DFT results

## orthorhombic SnGe₂N₄ (space group Imma, #74)
PET-MAD-S 1.6 (machine-learned potential) results
remark: without LO-TO splitting
highest-frequency Γ mode without LO–TO splitting: 801 cm⁻¹

## CsCl-type MgAu, (111)-plane biaxial strain: +3%
PET-OMat-S (machine-learned potential) results
E_strained − E_unstrained: 15.24 meV per atom
average of the two in-plane principal stresses (tension taken as positive): 4.291 GPa

## rhombohedral niobium(IV) telluride (space group R3m, #160), at the lattice parameters of MoTe₂
LDA results
density of states within about 0.2 eV of the Fermi energy: 1.052 states/eV per atom
mean Fermi speed: 2.146 10⁵ m/s

## rhombohedral nickel monoaluminide (space group R3̄m, #166), uniaxial [11̄00] strain of +0.8%
MACE-MPA-0 (machine-learned potential) results
E_strained − E_unstrained: 0.326 meV per atom
σ_uniaxial (tensile > 0): 1.056 GPa

## trigonal InGa₃Te₄ (space group P3m1, #156)
rVV10 results
polycrystalline shear modulus in the Voigt-Reuss-Hill approximation: 14.64 GPa
E_VRH: 36.96 GPa
elastic constant C11: 59.70 GPa
elastic constant C12: 18.80 GPa
elastic constant C13: 12.85 GPa
elastic constant C33: 34.54 GPa

## cubic Ge₃As₄ (space group P4̄3m, #215)
LDA results
volume: 22 Å³/atom

## Ni4SiGe3 (space group Pmn21), +3% uniaxial strain along [001]
r2SCAN results
lattice constant a: 3.303 Å
b: 10.68 Å
length of lattice vector c: 5.921 Å
density ρ: 7.648 g/cm³
mean nearest-neighbor separation: 2.320 Å
min. Si–1NN distance: 2.270 Å

## ScInN2 (space group P4/mmm)
PBEsol results
bulk elastic modulus: 194 GPa

## zincblende gallium(III) arsenide, ε_biax = +3% in the (001) plane, all other strains zero
GFN1-xTB (tight binding) results
remark: without LO-TO splitting
highest-frequency Γ mode without LO–TO splitting: 192 cm⁻¹
measured: unstrained GaAs (F-43m): highest zone-centre phonon 269 cm⁻¹ (far-infrared ellipsometry)

## hexagonal Fe₃Cu₃Sn₂ (space group P6̄m2, #187)
MACE-MPA-0 (machine-learned potential) results
E_f: 0.1 eV/atom

## A15 Ta₃Si
PBEsol results
density of states within about 0.2 eV of the Fermi energy: 1.045 states/eV per atom
elastic constant C44: 66.73 GPa

## monoclinic Cd₄CuGaO₆ (space group P2/m, #10), pressure: 1.5 GPa
PBEsol results
volume: 12 Å³/atom